DFT results

1. SrTl [Pm-3m]: r2SCAN bulk modulus K 30 GPa
2. LiMnPd2O6 [C2/m]: r²SCAN+U maximum magnetic moment on an individual atom 2.66 μB, spontaneous magnetization 0.00 T, unsigned degree of spin polarisation at EF 0.0 %, energy by which FM order is favored over the best competing order -18 meV per magnetic atom
3. U2RuGa8 [P4/mmm]: r2SCAN V/N 18.6 Å^3/atom; vs experiment: volume = 18.53 Å³/atom (diffraction)
4. NiTi2S4 [C2/m]: r2SCAN maximum magnetic moment on an individual atom 0.85 μB, spontaneous magnetization 0.02 T, unsigned degree of spin polarisation at EF 55 %
5. V2CrBC2 [Cmcm]: PBE magnetic moment 0.00 μ_B/atom
6. Lu3Pt [Pm-3m]: PBE V/N 23.3 Å^3/atom
7. LiLa2AsO6 [R-3]: HSE06 calculated energy gap 5.85 eV
8. Ba12Cr10O25(BO3)2 [P-6]: r²SCAN+U D_calc 5.56 g/cm³, formation energy ΔEcp relative to the most competing phases 35 meV per atom
9. Sb3AsTe3 [R3m]: r²SCAN+rVV10 calculated energy gap 0.12 eV
10. BiCdO2Cl [P2_1/m]: an optimally tuned hybrid (PBE-based, with a spin-orbit correction) calculated Eg,dir − Eg,fund (OT hybrid functional) 0.13 eV
11. NiMnCr2O6 [R3]: r²SCAN+U maximum magnetic moment on an individual atom 2.81 μB, energy by which FM order is favored over the best competing order -39 meV per magnetic atom
12. Hf5Si3B [P63/mcm]: r²SCAN+rVV10 D_calc 11.00 g/cm³, formation energy ΔEcp relative to the most competing phases 67 meV per atom, cohesive energy per atom 6.86 eV atom⁻¹, total density of states (TDOS) at EF 0.57 per eV per atom
13. B3SeS4 [P2_1/m]: HSE06+D3 magnetic moment 0.00 μ_B/atom
14. TiPt [Cmcm]: r2SCAN V/N 16.1 Å^3/atom; vs experiment: TiPt (Pm-3m): volume = 16.26 Å³/atom (diffraction)
15. CrSiO3(OH) [Pm]: r2SCAN magnetic moment 0.00 μ_B/atom
16. Lu2O3 [Fddd]: PBE calculated energy gap 3.77 eV; vs experiment: Lu2O3 (Ia-3): band gap = 5.5 eV (optical edge)